Calculated properties

Calculations on TlTiSnCl₆ (space group C2/c) with r2SCAN+U+rVV10 yield a net magnetization of 0.11 Bohr magnetons per atom.
With r2SCAN+rVV10, we obtain for C₄H₆ClN₃O₅ (space group Pca2₁) an energy spacing of the two uppermost valence bands of 0.00 eV.
Calculations on InGeTaS₅ (space group P1̄) with r²SCAN yield an average volume per atom of 24.7 A^3/atom.
With r²SCAN, we obtain for MgIn₁₁ (space group P4/mmm) a computed band gap of 0.00 eV.
Calculations on C₂H₁₄Mn₂N₂O₁₀P₂ (space group P1) with r2SCAN+U+rVV10 yield a shear modulus of 18.2 GPa, a Young's modulus E of 49.2 GPa, a lateral contraction ratio ν of 0.35, a ρ_calc of 2.44 g/cc, a bulk modulus of 50.4 GPa and an elastic anisotropy (universal index) of 1.3.
With r²SCAN, we obtain for Y₂Ni₄Ge₃P (space group P4mm) a bulk modulus of 135 GPa.
With r²SCAN, we obtain for YNi₂ (space group P6/mmm) a Fermi-level DOS projected onto Y 4d orbitals (per eV per Y atom) of 0.33 and a Fermi-level DOS projected onto Ni 3d orbitals (per eV per Ni atom) of 0.23.
Calculations on Y6ZnTe3S2 (space group C2/m) with r2SCAN+rVV10 yield an absorptive part of the interband relative permittivity at 0.5 eV of 24, an absorptive part of the interband relative permittivity at 0.75 eV of 18, an absorptive part of the interband relative permittivity at 1 eV of 18, an absorptive part of the interband relative permittivity at 1.25 eV of 15, an absorptive part of the interband relative permittivity at 1.5 eV of 12 and an absorptive part of the interband relative permittivity at 2 eV of 7.4.
With r2SCAN shifted to the HSE06 gap, we obtain for LiNpTi₂O₈ (space group C2/m) a computed E_onset − Eg of 0.16 eV, a direct absorption edge (α = 10 μm⁻¹) of 3.56 eV, an α at 589 nm (direct transitions only) of 0.00 per μm and a photovoltaic efficiency limit of a 0.5 μm film from direct optical transitions of 7.8 %.
With r2SCAN+rVV10, we obtain for C₂HK₅N₄ (space group P4/ncc) an average volume per atom of 18.4 A^3/atom. Experimentally, C2HK5N4 (P4/ncc) has a volume of 19.01 Å³/atom (293 K, diffraction).
Calculations on Na₂Cu₂Te₃ (space group C2/m) with r2SCAN+rVV10 yield a ΔEf of -0.50 eV per atom.
With r2SCAN+U, we obtain for Ba₂ZnFeO₆ (space group Fm3̄m) a Bader partial charge averaged over Ba sites of 1.59 e, a Bader partial charge averaged over Zn sites of 1.42 e, a Bader partial charge averaged over Fe sites of 1.96 e and a Bader partial charge averaged over O sites of -1.10 e.
With r2SCAN+U shifted to the HSE06 gap, we obtain for CaV₃O₈ (space group C2/m) a n(589 nm) at 5° from c of 2.13, a refractive index nb at 589 nm of 2.16 and a refractive index at 589 nm for light polarized almost perpendicular to the bc plane of 2.22.
With r²SCAN, we obtain for MoPt₂GeSi₂ (space group Pmc2₁) a magnitude of the Ge quadrupole coupling constant of 48.2 MHz and a highest Ge NQR frequency of 7.52 MHz.
With r²SCAN, we obtain for Ti₅Mn₄Pd (space group P4/mmm) a density of states at the Fermi level of 0.48 per eV per atom.
With r²SCAN, we obtain for Sc₄Ru₂CuGa (space group R3̄m) a ρλ along the worst axis of 14.7 ×10⁻¹⁶ Ω m².